Calculated properties

Experiment gives Sr3PbO (Pm-3m) a volume of 27.32 Å³/atom (diffraction). PBEsol gives cubic antiperovskite Sr₃PbO a mean atomic volume of 27 A^3/atom.
Measurements on EuTe (Fm-3m) find a C11 of 93.6 GPa (single crystal, 77.6 K, ultrasonic velocities), a C12 of 6.7 GPa (single crystal, 77.6 K, ultrasonic velocities) and a C44 of 16.3 GPa (single crystal, 77.6 K, ultrasonic velocities). PBE predicts that rock-salt europium telluride has a mean Fermi velocity ⟨vF⟩ of 1.437 10⁵ m/s, a polycrystalline shear modulus in the Voigt-Reuss-Hill approximation of 23.71 GPa, an E_VRH of 57.76 GPa, an elastic modulus C11 of 91.86 GPa, an elastic modulus C12 of 5.31 GPa and an elastic modulus C44 of 15.47 GPa.
PBE predicts that a sheet of MgMnBr4 has a magnetic moment of 0.8 Bohr magnetons per atom.
PBE predicts that Ba2ScTaO6 (P4/mmm) (-2.4% biaxial strain in the (001) plane) (remark: doubtful) has a conduction-band effective mass of 0.43 m₀.
vdW-DF gives MgZn₂O₃ (Imm2, No. 44) (uniaxial [010] strain of +2%) a hole effective mass (harmonic mean over directions) of 0.767 m₀.
r²SCAN gives In₂Ga₃NAs₄ (R3m, No. 160) a theoretical energy gap of 0.0 eV.
PBE predicts that Sr₂HfTiO₆ (Amm2, No. 38) ([001], [100] shear strain component = +3.6%) (remark: doubtful) has a hole effective mass (harmonic mean over directions) of 1.354 m₀.
r²SCAN predicts that Sr₂FeO₃F (P4/nmm, No. 129) (+1% biaxial (001) strain at constant perpendicular cell length) (remark: doubtful) has a density of electronic states g(E) within roughly 0.4 eV on either side of the Fermi level of 0.107 states/eV per atom and a near-EF spin polarization of -40.76 %.
PBE predicts that Ba₂ZrSnO₆ (P4/mmm, No. 123) (remark: without LO-TO splitting) has a maximum zone-center phonon frequency (no LO-TO splitting) of 719 cm^-1.
LDA gives vacancy-ordered double perovskite cesium tellurium chloride a lowest optical phonon frequency at Γ (imaginary shown as negative) of 56.69 cm^-1.
r²SCAN gives alpha-rhombohedral boron ([1-100] axis strained by +1.5%, remaining dimensions unchanged) an elastic strain energy of 2.176 meV atom⁻¹ and a uniaxial stress σ (positive in tension) of 6.588 GPa.
In the lab, unstrained FePt3 (Pm-3m) shows a volume of 14.42 Å³/atom (diffraction). MEAM (force field) gives FePt₃ (P4/mmm, No. 123) (uniaxial [001] strain of -1.6%) a mean atomic volume of 14 A^3/atom.
GFN1-xTB (tight binding) predicts that ordered InP₀.₅As₀.₅ (P-4m2, No. 115) (uniaxial [001] strain of +2.25%) has a lowest optical phonon frequency at Γ (imaginary shown as negative) of 35.51 cm^-1.
r²SCAN predicts that MnFe₂ (P-3m1, No. 164) (biaxially strained by -1.5% in the (0001) plane) has a mean atomic volume of 10 A^3/atom.
When Nb (Im-3m) is measured, the bulk modulus is 171 GPa (isothermal, diamond anvil cell XRD). LDA gives niobium (Im-3m, No. 229) a bulk elastic modulus of 196 GPa.
PBE+U gives La4FeZnO8 (P1) a theoretical Eg sampled on the k-grid (possibly larger than the full-zone gap, set to 0 when less than 0.1 eV) of 2.01 eV.
r²SCAN gives MoPd₂NiGe₂ (P-4m2, No. 115) an enthalpy of formation of -0.1 eV per atom.
MACE-MPA-0+D3(BJ) (machine-learned potential) gives copper silver selenide (Cmcm, No. 63) ([001], [100] shear strain component = +3.6%) (remark: without LO-TO splitting) a maximum zone-center phonon frequency (no LO-TO splitting) of 238 cm^-1.
LDA predicts that Zn₃HgSTe₃ (Pmm2, No. 25) has an enthalpy of formation of -0.4 eV per atom.
r2SCAN+rVV10 gives Sn4SSe3 (Pm) a conduction-band effective mass of 0.24 m₀.
GLLB-SC predicts that ZnSnO2 (P4mm) (at 3 GPa) has a conduction-band effective mass of 0.52 m₀.
WC predicts that a sheet of Ga₆TeS₂Se₃ has an ionisation energy of 5.8 eV.
PBE gives a sheet of SnPt₃S₂Se₆ (uniaxially strained by -0.8% along a shortest lattice vector) an elastic strain energy of 0.606 meV atom⁻¹ and a σ2D (uniaxial, tensile positive) of -0.582 N/m.
LDA predicts that Zr₂SiAs (Pmn2₁, No. 31) has an enthalpy of formation of -1.0 eV per atom.